When Na₅Co₃Mn₂O₁₀ [C2/m] is calculated with r²SCAN+U, the formation energy is -1.72 eV per atom.

When InTe [I4/mcm] is calculated with r2SCAN meta-GGA, the mass density is 6.38 g/cm^3, the decomposition energy (negative if stable) is 345 meV atom⁻¹, the atomization energy per atom is 2.47 eV per atom and the electronic density of states at the Fermi level N(EF) is 0.29 per eV per atom. Experiment gives InTe (tetragonal, I4/mcm) a density of 6.29 g/cm³.

We ran r2SCAN meta-GGA on AgCd [R-3] and found that its mass density is 9.16 g/cm^3, its decomposition energy (negative if stable) is 99 meV atom⁻¹, its atomization energy per atom is 1.94 eV per atom and its electronic density of states at the Fermi level N(EF) is 0.24 per eV per atom.

We ran r2SCAN meta-GGA on Cr₃OsO₈ [Cmmm] and found that its largest atom-resolved magnetic moment is 2.07 μ_B, its Js is 0.00 T, its unsigned degree of spin polarisation at EF is 0.0 % and its lowest energy among non-FM spin configurations, referenced to FM is -36 meV per magnetic atom.

We ran r2SCAN meta-GGA on V3Rh5 [Amm2] and found that its mass density is 10.26 g/cm^3, its decomposition energy (negative if stable) is 19 meV atom⁻¹, its atomization energy per atom is 5.57 eV per atom and its electronic density of states at the Fermi level N(EF) is 0.68 per eV per atom.

When VOF [Ama2] is calculated with r²SCAN+rVV10, the total magnetic moment per atom is 0.67 μB per atom.

When La₄Gd₂Pb₂C [I4/mmm] is calculated with r²SCAN+rVV10, Reuss's bound at 300 K, the Reuss bulk modulus KR at room temperature (r2SCAN) is 47 GPa.

When Ca₂Pd₂Zn [Immm] is calculated with r2SCAN meta-GGA, the formation energy is -0.70 eV per atom.

We ran r2SCAN meta-GGA on AcMn₂Al₂ [I4/mmm] and found that its average volume per atom is 22.4 Å3/atom.

When Sr₃Sc₂O₅Cl₂ [I4/mmm] is calculated with r²SCAN0, the formation energy is -3.41 eV per atom.

When RuB₃ [P-6m2] is calculated with r2SCAN meta-GGA, the formation energy is -0.16 eV per atom.

When BiCmCl₆ [P-3] is calculated with r²SCAN+rVV10 (remark: the magnetic order is undecided), the largest atom-resolved magnetic moment is 6.77 μ_B, the Js is 0.41 T and the lowest energy among non-FM spin configurations, referenced to FM is 0.0 meV per magnetic atom.

When 2H-MoTe₂ [P6₃/mmc] is calculated with HSE06 hybrid DFT, the calculated min. direct gap is 1.49 eV. In the lab, it shows a smallest direct gap of 1.06 eV (roughly, as the A exciton's energy, at an unstated temperature, by spectroscopic ellipsometry, on exfoliated multilayer flakes).

We ran HSEsol on CaMg₃Te₄ [Pmn2₁] and found that its formation energy is -1.15 eV per atom.

When RbSb₂ [C2/m] is calculated with r²SCAN+rVV10, the mass density is 4.89 g/cm^3, the decomposition energy (negative if stable) is -17 meV atom⁻¹ and the atomization energy per atom is 2.54 eV per atom.

We ran GGA-PBE on Ti₄H₃ [Pm-3m] and found that its formation energy is -0.26 eV per atom.